Computed values

crystal, symmetry, case, experiment, method, remark, result
Sn2GeSi5, P3m1, +0.8% biaxial strain in the (0001) plane, -, DFT-HSE06, -, volume 24.1 Å³ per atom
Ti2PtS4Se2, P3m1, -, -, HSE06+D3(BJ), -, bulk modulus 52 GPa
LaAuGa2, R-3m, (0001) in-plane biaxial strain of +1.5%, -, PET-MAD-S 1.6 (machine-learned potential), without LO-TO splitting, highest zone-center phonon 161 cm⁻¹
oxygen (O), Cmcm, external pressure of 6 GPa, -, HSE06+D3, without LO-TO splitting, highest zone-center phonon 1742 cm⁻¹
BeZnTe2, R3m, (0001) in-plane biaxial strain of +4.5%, -, DD-PBE0, -, calculated smallest direct gap 2.215 eV
TiMo2, P4/nmm, -, -, DFT-r2SCAN, -, density 8.319 g/cm³; mean distance to the nearest neighbour 2.700 Å; lattice constant a 3.148 Å; lattice constant c 9.660 Å; mean distance from the Ti site to its 14 nearest neighbours 2.968 Å
PtSn, P213, -, "PtSn (P63/mmc): formation enthalpy = -117 kJ/mol (give or take 0.022, at 298 K, by direct calorimetry)", DFT-PBEsol, -, formation energy -0.36 eV per atom
SnSi3O8, P2/m, -, -, DFT-HSE06, -, calculated band gap 5.07 eV
VPd2Ni, P4/mmm, -, -, SevenNet-l3i5 (machine-learned potential), -, volume 14.1 Å³ per atom
Cd2Sn2P3Sb, C2, +4.5% biaxial strain in the (010) plane, -, DFT-r2SCAN, -, "energy relative to the unstrained cell 24.55 meV/atom; mean in-plane stress, positive in tension 3.013 GPa"
B20 RuGe, -, (111) in-plane biaxial strain of +0.75%, -, PET-OMat-S (machine-learned potential), -, volume 14.8 Å³ per atom
In4N3As, Pm, at the lattice parameters of In4N3P, -, DFT-HSE06, -, calculated band gap 0.00 eV